DFT results

Task: estimate the r2SCAN+rVV10 result for SnLa₂O (P4/nmm).
Answer: K0 71 GPa

Task: estimate the r2SCAN, from the Fermi surface result for AlAu₃ (Pm3̄m).
Answer: ⟨ħω_p⟩ 8.62 eV

Task: estimate the r2SCAN result for the (012) surface of Hf3ZrNb2Al2 (Pm).
Answer: specific surface energy 2.0 J m⁻²

Q: What does HSE06 give for ZnBa₂N₂ (I4/mmm)?
A: The calculated energy gap is 1.3 eV.

Q: What does r2SCAN+rVV10 give for the (111) face of Zn₂Ta (Fd3̄m)?
A: The specific surface energy is 2.4 J m⁻².

Task: estimate the Boltzmann equation in r2SCAN+U result for Mg6Ni3Mn2O12 (C2) (temperature: 300).
Answer: mean phonon Γ/ω at room temperature (r2SCAN+U BTE) 1.52 % and wave-like tunneling fraction of the lattice thermal conductivity at room temperature from the Boltzmann transport equation with r2SCAN+U 8.15 %

Task: estimate the AMSET (on r2SCAN's bands) result for Sr2Ca4SnGeS8 (Cm) (wavelength: 580, thickness: 500, diameter: 5, bias: 0, gap: HSE06, bands: semilocal).
Answer: photodiode electron mobility μn 58.8 cm²/(V s) and μp in the photodiode 148.3 cm²/(V s)

Task: estimate the Meep, on r2SCAN with the gap of G0W0 from r2SCAN result for InCaCsS₃ (Cmcm) (gap: G0W0, wavelength: 193, period: 100, width: 30, height: 150).
Answer: extinction ratio of the wire-grid polariser at a wavelength of 193 nm 40.9 dB and wire grid polarizer transmission (193 nm) 17 %

Task: estimate the r2SCAN result for K3La2O4 (P-3m1).
Answer: K0 45 GPa

Q: What does HSE06 give for V₃TlO₈ (P2₁/m)?
A: The calculated energy gap is 2.9 eV.

Task: estimate the r2SCAN result for LuPt2Ga2 (P-3m1).
Answer: root mean square Fermi velocity 8.84 10⁵ m/s, a-axis plasma frequency 4.66 eV, plasma frequency along the b axis 4.66 eV and intraband plasma frequency for c-axis polarisation 6.26 eV

Q: What does r2SCAN give for ScCaB₃O₇ (P2₁) (remark: without LO-TO splitting)?
A: The highest Γ-point phonon frequency is 1164 1/cm.

Task: estimate the r2SCAN result for MoLu₂O₆ (P321).
Answer: net spin moment 0.0 μB per atom

Q: What does r2SCAN+rVV10 give for CdLu₂S₄ thiospinel?
A: The volume is 24 Å³/atom.
When it is measured, the volume is 23.41 Å³/atom (diffraction).

Task: estimate the Boltzmann equation in r2SCAN+U result for Mo₆Na₃K₂CsO₁₂ (P3̄m1) (temperature: 300) (remark: without scattering by spins).
Answer: κl,avg (300 K, phonon BTE, r2SCAN+U) 10.63 W/m·K

Q: What does r2SCAN, of the electrons alone, at long wavelengths give for Bi₂CaTe₄ (R3̄m)?
A: The birefringence δ is 0.650 and the n is 3.729.